Simulation summary

compound, symmetry, case, method, volume [Å³ per atom], measured
Ba8ZnCd3, C2/m, -, DFT (PBEsol), 42.7, -
CrRh4, I4/m, -1% uniaxial strain along [100], DFT (r2SCAN), 13.6, -
HfZrPd4, F-43m, -, DFT (r2SCAN), 17.1, -
orthorhombic Al₄AsSb₃, "Amm2, orthorhombic", -, revTPSS, 27.8, -
tetragonal silica, "I-42d, tetragonal", +3% uniaxial strain along [110], DFT (PBEsol), 15.6, unstrained SiO2 (P3221): volume = 12.57 Å³/atom (diffraction)
ScZr3O, Pm-3m, -, MACE-MPA-0 (machine-learned potential), 18.8, -
cubic intermetallic LiTiPdAl, "F-43m, cubic", -, SCAN, 14.2, -
trigonal tin silicide (SnSi₃), "P3m1, trigonal", -3% uniaxial strain along [0001], PET-OMat-S (machine-learned potential), 23.5, -
orthorhombic intermetallic Ca₆NiPd₂In₃, "Cmmm, orthorhombic", -, DFT (r2SCAN), 24.5, -
tetragonal Ru₂YGeSi, "I4mm, tetragonal", +2% biaxial strain in the (001) plane, optB86b-vdW, 17.5, -
AlB4P5, R3m, -, PBEsol+D4, 12.8, -
chalcopyrite copper gallium diselenide, -, -, hybrid DFT (HSE06), 22.2, "volume = 21.76 Å³/atom (293 K, diffraction)"
PrNiC2, Amm2, -, MACE-MPA-0 (machine-learned potential), 13.6, -
V2MoRu, Fm-3m, -, rSCAN, 13.7, -
trigonal indium gallium aluminum phosphide (In₂GaAl₃P₆), "P31m, trigonal", -, DFT (r2SCAN), 22.1, -
orthorhombic indium gallium antimonide (In₃GaSb₄), "Pmm2, orthorhombic", -, WC, 33.6, -
rhombohedral AsSeBr, "R3m, rhombohedral", -, rev-vdW-DF2, 26.2, -
tetragonal lanthanum antimonide (La₂Sb), "P4/nmm, tetragonal", -, optB88-vdW, 33.1, La2Sb (I4/mmm): volume = 32.32 Å³/atom (diffraction)
monoclinic indium aluminum nitride (In₃AlN₄), "Pm, monoclinic", -, DFT (r2SCAN), 14.2, -
monoclinic ScAlGe₂O₇, "C2, monoclinic", -, r²SCAN+rVV10, 11.2, -
Ni2In-type Fe₂Ge, -, -, PET-OMat-S (machine-learned potential), 12.2, -
cubic intermetallic CaCu₅, "F-43m, cubic", -, optB86b-vdW, 14.5, -
rhombohedral Cd₅Se₄Te, "R3m, rhombohedral", -, r²SCAN+SOC, 30.0, -
tetragonal intermetallic Zr₂TiAu, "P4/mmm, tetragonal", -0.8% biaxial strain in the (100) plane, hybrid DFT (HSE06), 19.8, -